{"compound": "HfZrO₄", "space_group": "P4̄m2, No. 115", "system": "uniaxial strain ∥ [110]: +3%, transverse dimensions constant", "method": "DFT-PBE", "strain energy [meV/atom]": 13.33, "uniaxial stress (+ tensile, − compressive) [GPa]": 12.51}
{"compound": "Zr₃Ge₃N₈", "space_group": "R3̄m, No. 166", "method": "DFT-PBEsol", "volume [Å3/atom]": 12}
{"compound": "RbTeSeO6", "space_group": "Imma", "method": "SevenNet-l3i5 (machine-learned potential)", "formation energy per atom [eV per atom]": -0.9}
{"compound": "Fe2GaO4", "space_group": "Imma", "system": "+1% biaxial strain in the (100) plane", "method": "WC", "maximum local spin moment [μ_B]": 3.646}
{"compound": "LaLuAl₂O₆", "space_group": "I4̄2m, No. 121", "system": "+2% (001) biaxial strain", "method": "DFT-PBEsol", "volume [Å3/atom]": 11}
{"compound": "Rb₂P₃", "space_group": "Fmmm, No. 69", "method": "DFT-PBE", "B_0 [GPa]": 15}
{"compound": "Au₃CdSn", "space_group": "P3m1, No. 156", "system": "applied [112̄0]–[0001] shear of +3.6%", "method": "SevenNet-0 (machine-learned potential)", "strain energy [meV/atom]": 0.095, "τ [GPa]": 0.058}
{"compound": "Fe₅Co₂PdNi₂", "space_group": "P4/mmm, No. 123", "method": "DFT-PBE", "density of states within about 0.2 eV of the Fermi energy [states/eV per atom]": 1.148, "degree of spin polarisation around E_F [%]": -74.80, "maximum local spin moment [μ_B]": 2.877}
{"compound": "Li₂MnF₅", "space_group": "C2/c, No. 15", "system": "under uniaxial strain of -1% in the [010] direction", "method": "PBEsol+U", "remark": "not the ground state", "maximum local spin moment [μ_B]": 3.692}
{"compound": "Mn₃NiSb₃As₅", "space_group": "Pm, No. 6", "method": "PET-OMat-S (machine-learned potential)", "remark": "not the ground state", "B_0 [GPa]": 117}
{"compound": "PtGe", "space_group": "F4̄3m, No. 216", "lab value": "PtGe (Pnma): volume 16.08 Å³/atom (diffraction)", "method": "DFT-PBEsol", "volume [Å3/atom]": 21}
{"compound": "Fe₃NiC₄", "space_group": "Cm, No. 8", "method": "DFT-PBE", "volume [Å3/atom]": 8}
{"compound": "BeZn₂S₂Se", "space_group": "P3m1, No. 156", "method": "PBEsol+D3(BJ)", "hole effective mass (harmonic mean over directions) [m0]": 0.381}
{"compound": "NbZrTi₂Si₄", "space_group": "Pmmm, No. 47", "system": "under uniaxial strain of +2.4% in the [001] direction", "method": "DFT (LDA)", "density of states within about 0.2 eV of the Fermi energy [states/eV per atom]": 0.521}
{"compound": "MgCo₆Si₄Ge₂", "space_group": "P3m1, No. 156", "system": "-2% (0001) biaxial strain", "method": "optB86b-vdW", "calculated energy gap [eV]": 0.0}
{"compound": "InGaSSe", "space_group": "P3m1, No. 156", "system": "-1.5% (0001) biaxial strain", "method": "DFT (LDA)", "m_e* [m0]": 0.11}